Computed values

GW (G0W0@PBE) predicts that GaInN2 (P3m1) (at 0.5 GPa) has a calculated smallest direct gap of 0.763 eV. In experiments on In0.5Ga0.5N (alloy, wurtzite, P63mc), the band gap is 1.75 eV (film, 295 K, optical absorption).

MACE-MPA-0 (machine-learned potential) predicts that TaNbC2 (R-3m) (+1.2% biaxial strain in the (0001) plane) has an energy relative to the unstrained cell of 6.014 meV/atom and a mean in-plane stress, positive in tension of 6.969 GPa.

PET-OMat-S+D3(BJ) (machine-learned potential) predicts that trigonal As3 Ga5 In1 P3 (P3m1, #156) has a lowest optical phonon at the zone centre (negative if imaginary) of 34.76 cm⁻¹.

LDA (VWN) gives a 2D form of titanium zirconium bismuth bromide TiZrBi₂Br₂ (remark: doubtful) a density of states within about 0.2 eV of the Fermi level of 0.618 states/eV per atom.

MS2 gives tetragonal C1 Hf1 N1 Ti1 (P4/mmm, #123) a calculated band gap of 0.00 eV.

PBEsol gives monoclinic hafnium zirconium titanium oxide HfZr₂TiO₈ (Cm, #8) a mean electron mass of 0.92 m_e.

LDA (VWN) gives rhombohedral Al1 As1 Ga1 Sb1 (R3m, #160) (under an applied pressure of 1 GPa) a calculated band gap of 0.18 eV.

PBEsol predicts that cubic Cu-Au-Bi compound Cu₂AuBi (F4̄3m, #216) has an energy of formation of 0.29 eV/atom.

PBE+U predicts that orthorhombic Ni2 O7 Si2 Tl2 (Ama2, #40) has an energy of formation of -2.04 eV/atom.

r²SCAN+rVV10 predicts that trigonal tin platinum selenide SnPtSe₄ (P3̄m1, #164) has a density of states within about 0.2 eV of the Fermi level of 0.114 states/eV per atom.

HSE06@PBE gives alpha-NaS (biaxially strained by +2% in the (0001) plane) a calculated smallest direct gap of 2.768 eV.

PBE+D3(BJ) gives trigonal As1 I1 Zn2 (P3m1, #156) an energy of formation of -0.30 eV/atom.

MACE-MPA-0+D3(BJ) (machine-learned potential) predicts that trigonal ordered W₀.₅Mo₀.₅S₂ (P3̄m1, #164) (biaxially strained by +1.5% in the (0001) plane) has a volume of 18.3 Å³/atom.

PBE gives tetragonal strontium titanium ruthenium sulfide Sr₂TiRuS₆ (I4/m, #87) an energy of formation of -1.20 eV/atom.

vdW-DF predicts that fergusonite YNbO₄ (+0.75% uniaxial strain parallel to [001]) (remark: doubtful: this method may have relaxed the cell to another structure than the given one) has a calculated smallest direct gap of 3.772 eV. When unstrained YNbO4 (C2/c) is measured, the optical gap is 4.1 eV (absorbance spectrum).

PBE+D4 predicts that trigonal Ga2 In2 S1 Se3 (P3m1, #156) has a calculated smallest direct gap of 0.386 eV.

PBE predicts that hexagonal C2 Si1 W1 (P6₃mc, #186) (biaxially strained by -3% in the (0001) plane) has a density of states within about 0.2 eV of the Fermi level of 0.456 states/eV per atom, an energy relative to the unstrained cell of 35.01 meV/atom and a mean in-plane stress, positive in tension of -16.23 GPa.

PBEsol+D3(BJ) gives rutile GeO₂ (under an applied pressure of 6 GPa) a volume of 9.2 Å³/atom. In the lab, GeO2 (P42/mnm) at ambient pressure shows a volume of 9.26 Å³/atom (diffraction).

PBEsol gives trigonal Ru-Pt-Ag compound Ru₂PtAg (P3m1, #156) (biaxially strained by -3% in the (0001) plane) a volume of 14.0 Å³/atom.

PBE gives zinc-blende AlAs (F4̄3m, #216) (+1.5% uniaxial deformation along [111], cell otherwise fixed) a hole mass (harmonic mean over directions) of 0.218 m_e, an energy relative to the unstrained cell of 2.176 meV/atom and a uniaxial stress, positive in tension of 1.974 GPa.

PBE gives a 2D form of Se1 Te1 V1 (+3% uniaxial strain along the shortest lattice vector) (remark: doubtful: the gap is so narrow that the bands may be inverted) a hole mass (harmonic mean over directions) of 0.907 m_e.

LDA predicts that rhombohedral Fe-Pt compound Fe₂Pt₃ (R3̄m, #166) (-1.5% (0001) biaxial strain, out-of-plane dimension fixed) has a net moment of 0.93 μB/atom.

PBEsol predicts that HfCo2 (Fd-3m) has a density of states within about 0.2 eV of the Fermi level of 1.342 states/eV per atom, a spin polarisation near the Fermi level of -7.00 % and a largest spin moment on one atom of 0.366 μB.

PBEsol gives Mn2FePtNi12 (Pmmm) (-2% biaxial strain in the (010) plane) (remark: doubtful) a net moment of 1.01 μB/atom.